Relaxed structures from a DFT study of F on O's site in NbO2 (I41/a)

They can include metastable forms and reference structures, such as a clean host or a free molecule. Learned potentials proposed many of the starting structures, and made any amorphous part.

A periodic cell (FNb32O63, charge +1), relaxed in HSE06 with forces of up to 0.12 eV/Å left:
96
Lattice="-6.8629 -6.8629 -2.9952 -6.8629 6.8629 -2.9952 0 0 -11.981" pbc="T T T"
O -12.01 0.193 -16.464
O -7.044 -5.127 -15.031
O -10.634 -1.697 -14.944
O -10.134 1.687 -14.91
O -7.059 1.725 -14.942
Nb -8.713 -1.709 -14.785
Nb -5.135 -1.572 -13.677
Nb -8.59 1.871 -13.637
Nb -5.147 4.993 -13.627
O -5.156 -3.603 -13.481
F -12.007 0.313 -13.455
O -5.137 0.336 -13.489
O -5.148 3.079 -13.456
O -8.583 3.776 -13.458
O -8.574 -3.246 -13.426
O -8.57 -0.182 -13.434
Nb -5.281 -5.111 -12.218
Nb -1.858 -1.714 -12.164
Nb -8.412 -1.707 -12.136
O -7.18 -5.166 -11.962
O -10.498 -1.659 -11.956
O -6.508 -1.712 -11.991
O -3.764 -1.73 -11.993
O -9.982 1.718 -11.987
O -7.202 1.704 -11.986
O -3.245 1.721 -12.002
O -6.503 5.175 -11.953
Nb -5.305 1.65 -11.851
Nb -8.433 5.156 -11.814
Nb -11.876 1.779 -11.734
Nb -1.701 1.576 -10.673
O -5.156 3.199 -10.566
O -5.142 -3.789 -10.501
O -8.595 -3.082 -10.504
O -8.574 -0.325 -10.48
O -1.713 -0.327 -10.48
O -12.014 0.21 -10.468
O -5.144 0.154 -10.523
O -8.558 3.621 -10.518
Nb -8.567 -4.991 -10.326
Nb -5.142 -1.892 -10.325
Nb -8.59 1.576 -10.295
Nb -5.143 5.063 -10.292
Nb -5 1.662 -9.147
O -7.022 -5.149 -9.049
O -10.626 -1.721 -8.987
O -6.684 -1.739 -9.035
O -3.618 -1.724 -9.016
O -7.038 1.741 -8.961
O -3.109 1.721 -8.994
O -6.655 5.198 -8.965
O -10.104 1.73 -8.94
Nb -8.722 -1.711 -8.798
Nb -5.156 -1.577 -7.684
Nb -8.572 1.872 -7.652
Nb -5.145 4.98 -7.633
O -8.573 -0.181 -7.454
O -1.719 -0.179 -7.527
O -12.007 0.322 -7.492
O -5.151 0.334 -7.497
O -5.139 3.074 -7.482
O -8.565 3.79 -7.493
O -5.152 -3.595 -7.396
O -8.558 -3.247 -7.444
Nb -12.012 -1.589 -7.29
Nb -1.872 -1.703 -6.167
Nb -5.304 -5.16 -6.126
Nb -8.432 -1.708 -6.15
O -7.214 -5.149 -5.976
O -6.521 -1.696 -5.985
O -3.765 -1.697 -6
O -9.956 1.727 -6.004
O -7.206 1.71 -5.985
O -3.232 1.715 -6.026
O -6.516 5.151 -5.998
O -10.486 -1.725 -5.943
Nb -11.86 1.708 -5.841
Nb -5.296 1.714 -5.824
Nb -8.427 5.154 -5.824
Nb -1.704 1.58 -4.679
O -5.142 -3.773 -4.502
O -8.589 -3.078 -4.49
O -8.591 -0.325 -4.485
O -1.708 -0.322 -4.493
O -5.146 0.196 -4.519
O -5.156 3.255 -4.547
O -8.586 3.613 -4.538
Nb -8.585 -4.989 -4.331
Nb -5.149 -1.859 -4.342
Nb -8.594 1.577 -4.31
Nb -5.005 1.729 -3.18
O -6.677 -1.714 -3.038
O -3.617 -1.713 -3.049
O -3.104 1.724 -3.007
O -6.681 5.127 -2.943
O -1.72 -0.183 -1.529

A periodic cell (FNb32O63, net moment 1 μB), relaxed in HSE06 with forces of up to 0.18 eV/Å left:
96
Lattice="-6.8629 -6.8629 -2.9952 -6.8629 6.8629 -2.9952 0 0 -11.981" pbc="T T T"
O -12.015 0.198 -16.44
O -7.051 -5.148 -15.033
O -10.623 -1.71 -14.953
O -7.069 1.742 -14.95
O -10.142 1.69 -14.911
Nb -8.72 -1.713 -14.788
Nb -5.153 -1.546 -13.669
Nb -8.598 1.864 -13.637
Nb -5.152 5.011 -13.634
O -5.157 -3.604 -13.507
O -5.15 0.36 -13.501
O -8.59 3.772 -13.467
O -8.556 -3.255 -13.438
O -8.564 -0.18 -13.439
F -12.04 0.381 -13.43
O -5.153 3.099 -13.444
Nb -5.29 -5.088 -12.209
Nb -1.872 -1.715 -12.162
Nb -8.437 -1.714 -12.14
O -7.186 -5.161 -11.963
O -10.467 -1.718 -11.966
O -6.513 -1.726 -11.996
O -3.775 -1.731 -11.997
O -9.992 1.717 -11.997
O -7.218 1.711 -11.977
O -3.25 1.727 -11.994
O -6.518 5.165 -11.972
Nb -5.315 1.683 -11.828
Nb -8.434 5.149 -11.815
Nb -11.882 1.81 -11.74
Nb -1.706 1.574 -10.668
O -5.16 0.145 -10.567
O -5.149 -3.768 -10.509
O -8.582 -3.092 -10.495
O -8.587 -0.334 -10.48
O -1.714 -0.332 -10.487
O -12.022 0.228 -10.49
O -5.201 3.166 -10.458
O -8.593 3.609 -10.525
Nb -8.575 -5.002 -10.319
Nb -5.156 -1.861 -10.304
Nb -8.604 1.574 -10.295
Nb -5.152 5.112 -10.284
Nb -4.996 1.631 -9.144
O -7.031 -5.136 -9.038
O -10.628 -1.721 -8.989
O -6.687 -1.73 -9.007
O -3.615 -1.719 -9.021
O -7.061 1.686 -8.967
O -3.098 1.7 -8.999
O -10.121 1.716 -8.934
O -6.736 5.146 -8.93
Nb -8.736 -1.717 -8.803
Nb -5.142 -1.571 -7.668
Nb -8.584 1.87 -7.655
Nb -5.158 5.001 -7.67
O -8.584 -0.188 -7.454
O -1.724 -0.175 -7.539
O -12.019 0.32 -7.506
O -5.157 0.334 -7.457
O -5.152 3.055 -7.529
O -8.595 3.771 -7.476
O -5.159 -3.582 -7.382
O -8.564 -3.249 -7.438
Nb -12.019 -1.587 -7.296
Nb -8.436 -1.709 -6.154
Nb -1.842 -1.707 -6.178
Nb -5.311 -5.153 -6.132
O -7.22 -5.15 -5.972
O -10.488 -1.718 -5.95
O -6.525 -1.69 -5.978
O -3.776 -1.695 -5.973
O -9.967 1.709 -6.006
O -7.219 1.715 -5.978
O -3.244 1.731 -6.021
O -6.535 5.157 -6.005
Nb -11.869 1.702 -5.844
Nb -5.307 1.727 -5.836
Nb -8.436 5.152 -5.824
Nb -1.714 1.578 -4.679
O -5.171 3.271 -4.561
O -5.157 -3.773 -4.483
O -8.59 -3.083 -4.496
O -8.6 -0.324 -4.49
O -1.732 -0.312 -4.474
O -5.162 0.219 -4.507
O -8.605 3.611 -4.536
Nb -8.593 -4.992 -4.328
Nb -5.144 -1.853 -4.344
Nb -8.605 1.576 -4.312
Nb -5.012 1.751 -3.179
O -6.681 -1.705 -3.043
O -3.629 -1.706 -3.038
O -3.114 1.74 -3.005
O -6.689 5.133 -2.949
O -1.738 -0.182 -1.529

A periodic cell (FNb32O63, charge -1), relaxed in HSE06:
96
Lattice="-6.8629 -6.8629 -2.9952 -6.8629 6.8629 -2.9952 0 0 -11.981" pbc="T T T"
O -12.009 0.203 -16.443
O -7.052 -5.151 -15.031
O -7.061 1.74 -14.952
O -10.624 -1.722 -14.949
O -10.136 1.689 -14.913
Nb -8.722 -1.716 -14.792
Nb -5.169 -1.541 -13.667
Nb -8.588 1.857 -13.636
Nb -5.153 5.007 -13.625
O -5.152 -3.602 -13.505
O -5.145 0.361 -13.505
O -5.154 3.099 -13.454
O -8.585 3.771 -13.479
O -8.537 -3.258 -13.446
O -8.562 -0.181 -13.447
F -12.034 0.387 -13.43
Nb -5.289 -5.086 -12.209
Nb -1.875 -1.713 -12.163
Nb -8.456 -1.715 -12.141
O -7.181 -5.165 -11.965
O -6.506 -1.73 -11.989
O -3.773 -1.721 -11.994
O -9.987 1.714 -11.999
O -7.22 1.704 -11.987
O -3.253 1.727 -11.991
O -6.514 5.167 -11.968
O -10.431 -1.733 -11.944
Nb -5.311 1.685 -11.818
Nb -8.424 5.149 -11.819
Nb -11.874 1.816 -11.739
Nb -1.706 1.578 -10.668
O -5.177 0.148 -10.558
O -5.147 -3.772 -10.507
O -8.555 -3.098 -10.481
O -8.576 -0.333 -10.476
O -1.709 -0.329 -10.488
O -12.04 0.255 -10.494
O -8.593 3.604 -10.54
O -5.246 3.151 -10.439
Nb -8.572 -5.008 -10.317
Nb -5.162 -1.855 -10.306
Nb -8.6 1.58 -10.295
Nb -5.146 5.107 -10.243
Nb -4.984 1.641 -9.136
O -7.032 -5.143 -9.029
O -10.623 -1.725 -8.988
O -6.68 -1.731 -8.997
O -3.612 -1.72 -9.022
O -7.07 1.679 -8.977
O -3.078 1.709 -9.001
O -10.124 1.719 -8.941
O -6.763 5.13 -8.932
Nb -8.736 -1.715 -8.81
Nb -5.131 -1.57 -7.661
Nb -8.582 1.866 -7.663
Nb -5.153 5.032 -7.7
O -8.588 -0.186 -7.451
O -1.72 -0.177 -7.544
O -12.017 0.327 -7.5
O -5.168 0.343 -7.466
O -5.165 3.011 -7.542
O -8.606 3.764 -7.464
O -5.184 -3.578 -7.382
O -8.567 -3.252 -7.44
Nb -12.017 -1.585 -7.298
Nb -8.437 -1.711 -6.159
Nb -1.822 -1.71 -6.176
Nb -5.315 -5.141 -6.126
O -7.225 -5.148 -5.975
O -6.531 -1.686 -5.978
O -3.791 -1.696 -5.979
O -9.966 1.709 -5.994
O -7.226 1.714 -5.973
O -3.242 1.724 -6.017
O -6.541 5.152 -5.993
O -10.488 -1.714 -5.947
Nb -5.311 1.745 -5.861
Nb -11.864 1.711 -5.844
Nb -8.433 5.15 -5.827
Nb -1.715 1.577 -4.679
O -5.172 3.277 -4.567
O -5.161 -3.772 -4.479
O -8.593 -3.091 -4.505
O -8.604 -0.324 -4.494
O -1.739 -0.314 -4.465
O -5.169 0.223 -4.521
O -8.604 3.611 -4.527
Nb -8.594 -4.995 -4.327
Nb -5.14 -1.834 -4.346
Nb -8.601 1.573 -4.312
Nb -5.013 1.748 -3.193
O -6.685 -1.708 -3.052
O -3.635 -1.714 -3.029
O -3.117 1.739 -3.002
O -6.685 5.144 -2.952
O -1.737 -0.181 -1.532

A periodic cell (FNb32O63, charge +1), relaxed in DD-RSH-CAM with forces of up to 0.13 eV/Å left:
96
Lattice="-6.8629 -6.8629 -2.9952 -6.8629 6.8629 -2.9952 0 0 -11.981" pbc="T T T"
O -12.009 0.199 -16.46
O -7.047 -5.127 -15.034
O -10.63 -1.701 -14.942
O -10.129 1.691 -14.907
O -7.065 1.725 -14.942
Nb -8.712 -1.71 -14.787
Nb -5.136 -1.573 -13.675
Nb -8.589 1.867 -13.635
Nb -5.149 4.997 -13.627
O -5.156 -3.606 -13.479
F -12.006 0.307 -13.451
O -5.139 0.332 -13.488
O -5.148 3.085 -13.457
O -8.583 3.77 -13.458
O -8.574 -3.242 -13.425
O -8.572 -0.188 -13.432
Nb -5.276 -5.108 -12.216
Nb -1.856 -1.715 -12.164
Nb -8.415 -1.708 -12.134
O -7.174 -5.164 -11.962
O -10.505 -1.663 -11.954
O -6.514 -1.711 -11.991
O -3.759 -1.728 -11.994
O -9.987 1.72 -11.986
O -7.195 1.703 -11.987
O -3.238 1.719 -12.005
O -6.509 5.171 -11.952
Nb -5.301 1.652 -11.854
Nb -8.436 5.154 -11.816
Nb -11.878 1.781 -11.735
Nb -1.699 1.578 -10.671
O -5.156 3.197 -10.569
O -5.142 -3.779 -10.5
O -8.593 -3.089 -10.505
O -8.575 -0.32 -10.48
O -1.711 -0.322 -10.482
O -12.014 0.216 -10.467
O -5.144 0.162 -10.525
O -8.558 3.626 -10.52
Nb -8.565 -4.995 -10.327
Nb -5.143 -1.885 -10.326
Nb -8.589 1.578 -10.297
Nb -5.144 5.056 -10.293
O -7.026 -5.146 -9.05
Nb -5.002 1.663 -9.143
O -10.621 -1.722 -8.987
O -6.679 -1.737 -9.035
O -3.624 -1.722 -9.018
O -7.043 1.741 -8.959
O -3.115 1.72 -8.996
O -6.65 5.194 -8.965
O -10.098 1.729 -8.937
Nb -8.72 -1.712 -8.8
Nb -5.156 -1.578 -7.681
Nb -8.571 1.868 -7.649
Nb -5.146 4.981 -7.632
O -8.573 -0.187 -7.452
O -1.716 -0.185 -7.53
O -12.007 0.318 -7.49
O -5.151 0.33 -7.5
O -5.139 3.078 -7.478
O -8.567 3.784 -7.493
O -5.152 -3.599 -7.396
O -8.559 -3.242 -7.442
Nb -12.013 -1.59 -7.293
Nb -1.871 -1.703 -6.165
Nb -5.3 -5.158 -6.125
Nb -8.436 -1.71 -6.149
O -7.208 -5.149 -5.976
O -6.527 -1.697 -5.984
O -3.76 -1.697 -6.001
O -9.961 1.726 -6.004
O -7.2 1.71 -5.984
O -3.226 1.715 -6.028
O -6.522 5.149 -5.998
O -10.492 -1.724 -5.941
Nb -11.863 1.709 -5.841
Nb -5.292 1.715 -5.824
Nb -8.431 5.152 -5.826
Nb -1.703 1.582 -4.677
O -5.142 -3.767 -4.501
O -8.589 -3.084 -4.49
O -8.592 -0.32 -4.484
O -1.707 -0.318 -4.496
O -5.146 0.202 -4.521
O -5.156 3.25 -4.547
O -8.585 3.617 -4.54
Nb -8.583 -4.993 -4.333
Nb -5.151 -1.856 -4.343
Nb -8.594 1.579 -4.312
Nb -5.006 1.73 -3.177
O -3.623 -1.712 -3.05
O -6.673 -1.715 -3.039
O -3.109 1.723 -3.009
O -6.676 5.128 -2.942
O -1.719 -0.189 -1.532

A periodic cell (FNb32O63, net moment 1 μB), relaxed in DD-RSH-CAM with forces of up to 0.18 eV/Å left:
96
Lattice="-6.8629 -6.8629 -2.9952 -6.8629 6.8629 -2.9952 0 0 -11.981" pbc="T T T"
O -12.015 0.204 -16.437
O -7.055 -5.146 -15.035
O -10.617 -1.712 -14.954
O -10.137 1.694 -14.909
O -7.075 1.741 -14.949
Nb -8.718 -1.713 -14.791
Nb -5.154 -1.548 -13.667
Nb -8.598 1.86 -13.635
Nb -5.154 5.015 -13.633
O -5.158 -3.608 -13.504
O -5.15 0.355 -13.501
O -8.59 3.766 -13.468
O -8.558 -3.25 -13.436
O -8.569 -0.186 -13.436
F -12.038 0.381 -13.426
O -5.153 3.104 -13.444
Nb -5.286 -5.086 -12.207
Nb -1.87 -1.715 -12.161
Nb -8.443 -1.715 -12.138
O -7.18 -5.159 -11.963
O -10.477 -1.72 -11.966
O -6.521 -1.723 -11.996
O -3.77 -1.727 -11.998
O -9.997 1.72 -11.997
O -7.212 1.71 -11.976
O -3.243 1.724 -11.997
O -6.524 5.163 -11.974
Nb -5.311 1.685 -11.831
Nb -8.439 5.148 -11.817
Nb -11.884 1.809 -11.743
Nb -1.705 1.577 -10.666
O -5.162 0.151 -10.569
O -5.149 -3.759 -10.508
O -8.582 -3.098 -10.496
O -8.59 -0.329 -10.479
O -1.713 -0.326 -10.489
O -12.022 0.233 -10.489
O -5.201 3.161 -10.458
O -8.592 3.613 -10.527
Nb -8.573 -5.006 -10.321
Nb -5.157 -1.855 -10.305
Nb -8.604 1.576 -10.297
Nb -5.153 5.107 -10.291
Nb -4.998 1.63 -9.142
O -7.035 -5.134 -9.04
O -10.623 -1.721 -8.987
O -6.682 -1.729 -9.008
O -3.62 -1.717 -9.023
O -7.067 1.687 -8.965
O -3.104 1.698 -9
O -10.116 1.716 -8.931
O -6.732 5.142 -8.927
Nb -8.734 -1.717 -8.804
Nb -5.142 -1.573 -7.665
Nb -8.584 1.866 -7.653
Nb -5.161 5 -7.666
O -8.583 -0.194 -7.451
O -1.721 -0.181 -7.541
O -12.02 0.316 -7.505
O -5.156 0.33 -7.458
O -5.151 3.061 -7.528
O -8.596 3.764 -7.476
O -5.158 -3.587 -7.384
O -8.565 -3.244 -7.436
Nb -12.02 -1.589 -7.297
Nb -8.44 -1.711 -6.153
Nb -1.837 -1.708 -6.177
Nb -5.306 -5.152 -6.131
O -7.213 -5.149 -5.972
O -6.531 -1.692 -5.978
O -3.771 -1.696 -5.974
O -9.971 1.709 -6.006
O -7.212 1.716 -5.976
O -3.237 1.731 -6.023
O -6.541 5.155 -6.004
O -10.494 -1.717 -5.948
Nb -11.872 1.703 -5.845
Nb -5.303 1.728 -5.836
Nb -8.44 5.151 -5.826
Nb -1.713 1.58 -4.677
O -5.17 3.267 -4.561
O -5.155 -3.768 -4.482
O -8.59 -3.089 -4.497
O -8.599 -0.318 -4.49
O -1.73 -0.306 -4.476
O -5.161 0.225 -4.509
O -8.604 3.616 -4.538
Nb -8.591 -4.996 -4.33
Nb -5.145 -1.85 -4.347
Nb -8.604 1.578 -4.314
Nb -5.013 1.752 -3.176
O -6.676 -1.706 -3.045
O -3.635 -1.706 -3.041
O -3.12 1.739 -3.006
O -6.685 5.134 -2.947
O -1.736 -0.188 -1.533

A periodic cell (FNb32O63, charge -1), relaxed in DD-RSH-CAM with forces of up to 0.17 eV/Å left:
96
Lattice="-6.8629 -6.8629 -2.9952 -6.8629 6.8629 -2.9952 0 0 -11.981" pbc="T T T"
O -12.007 0.211 -16.441
O -7.057 -5.146 -15.029
O -10.622 -1.727 -14.945
O -10.127 1.693 -14.911
O -7.066 1.734 -14.949
Nb -8.723 -1.718 -14.794
Nb -5.174 -1.544 -13.669
Nb -8.586 1.852 -13.632
Nb -5.155 5.01 -13.622
O -5.15 -3.602 -13.497
O -5.144 0.353 -13.499
O -5.154 3.104 -13.46
O -8.584 3.766 -13.482
O -8.542 -3.253 -13.442
O -8.568 -0.187 -13.444
F -12.029 0.384 -13.428
Nb -5.282 -5.084 -12.205
Nb -1.876 -1.713 -12.161
Nb -8.465 -1.715 -12.138
O -7.172 -5.163 -11.966
O -6.515 -1.728 -11.99
O -3.767 -1.717 -11.995
O -9.99 1.716 -11.996
O -7.212 1.704 -11.99
O -3.246 1.724 -11.994
O -6.519 5.164 -11.967
O -10.439 -1.736 -11.942
Nb -5.305 1.685 -11.819
Nb -8.432 5.149 -11.821
Nb -11.873 1.81 -11.741
Nb -1.704 1.582 -10.667
O -5.148 -3.768 -10.501
O -8.554 -3.103 -10.479
O -8.577 -0.327 -10.476
O -1.708 -0.322 -10.487
O -5.185 0.159 -10.549
O -12.045 0.253 -10.493
O -8.587 3.609 -10.543
O -5.251 3.152 -10.448
Nb -8.567 -5.012 -10.318
Nb -5.167 -1.85 -10.307
Nb -8.597 1.584 -10.296
Nb -5.149 5.099 -10.246
Nb -4.981 1.649 -9.131
O -7.036 -5.143 -9.029
O -10.62 -1.726 -8.991
O -6.679 -1.73 -8.999
O -3.619 -1.719 -9.024
O -7.074 1.688 -8.975
O -3.08 1.711 -9
O -10.117 1.719 -8.942
O -6.759 5.123 -8.934
Nb -8.734 -1.714 -8.811
Nb -5.133 -1.573 -7.66
Nb -8.581 1.862 -7.663
Nb -5.155 5.034 -7.697
O -1.716 -0.182 -7.545
O -12.017 0.326 -7.495
O -5.17 0.343 -7.475
O -5.168 3.016 -7.539
O -8.605 3.758 -7.463
O -5.186 -3.586 -7.39
O -8.57 -3.249 -7.44
O -8.587 -0.19 -7.446
Nb -12.017 -1.587 -7.3
Nb -8.442 -1.713 -6.158
Nb -1.818 -1.711 -6.174
Nb -5.31 -5.141 -6.126
O -7.219 -5.147 -5.976
O -6.537 -1.688 -5.979
O -3.786 -1.696 -5.983
O -9.971 1.712 -5.99
O -7.218 1.716 -5.971
O -3.234 1.724 -6.02
O -6.545 5.148 -5.99
O -10.495 -1.712 -5.943
Nb -5.305 1.745 -5.864
Nb -11.864 1.715 -5.847
Nb -8.437 5.149 -5.83
Nb -1.714 1.578 -4.678
O -5.169 3.27 -4.565
O -5.159 -3.768 -4.483
O -8.596 -3.098 -4.507
O -8.604 -0.319 -4.491
O -1.734 -0.312 -4.465
O -5.17 0.224 -4.527
O -8.601 3.616 -4.526
Nb -5.142 -1.83 -4.351
Nb -8.591 -5 -4.329
Nb -8.6 1.575 -4.314
Nb -5.014 1.744 -3.192
O -6.682 -1.712 -3.056
O -3.642 -1.716 -3.03
O -3.123 1.733 -3.004
O -6.678 5.148 -2.953
O -1.732 -0.186 -1.536
